First-principles data

At the r²SCAN level, cubic WNiSr2O6 shows an energy of formation of -2.65 eV/atom. According to LDA, ZrHfO4 (space group P21/c) (+1.12% shear strain between [001] and [010]) (remark: doubtful) has a mean electron mass of 0.74 m_e. At the PBE+D3(BJ) level, AlGaIn2O6 (space group R3) shows a mean electron mass of 0.21 m_e. At the r²SCAN level, Bi2Pd2Ba (space group P4/mmm) shows a lowest optical phonon at the zone centre (negative if imaginary) of 14.82 cm⁻¹. According to PET-OMat-S+D3(BJ) (machine-learned potential), ZnSiN2 (space group R3m) (-2.4% biaxial strain in the (0001) plane) has an energy relative to the unstrained cell of 15.47 meV/atom and a mean in-plane stress, positive in tension of -10.09 GPa. At the AM05 level, HfSi (space group Cmmm) shows a lowest optical phonon at the zone centre (negative if imaginary) of 100.9 cm⁻¹. According to TPSS, MoAl5 (space group P6322) has a density of states within about 0.4 eV of the Fermi level of 0.199 states/eV per atom. At the PET-OMAD-S (machine-learned potential) level, AlInYSb3 (space group I4mm) shows an energy of formation of -0.28 eV/atom. According to r²SCAN, MoFe6Ca4O16 (space group Fmm2) has a largest spin moment on one atom of 3.970 μB. At the EAM (force field) level, CoAl (space group R-3m) (remark: doubtful: it relaxed to a cell whose proportions differ from the given one's by over 8%; without LO-TO splitting) shows a top optical phonon of 310 cm-1. At the rev-vdW-DF2 level, GeSb2SeTe3 (space group R3m) (-1.5% uniaxial strain along [11-20]) shows a volume of 29.6 Å³/atom. In experiments on unstrained YKF4 (P32), the volume is 16.39 Å³/atom (293 K, diffraction). At the PBEsol level, YKF4 (space group R-3m) (-2.4% uniaxial strain along [11-20]) shows a volume of 15.5 Å³/atom.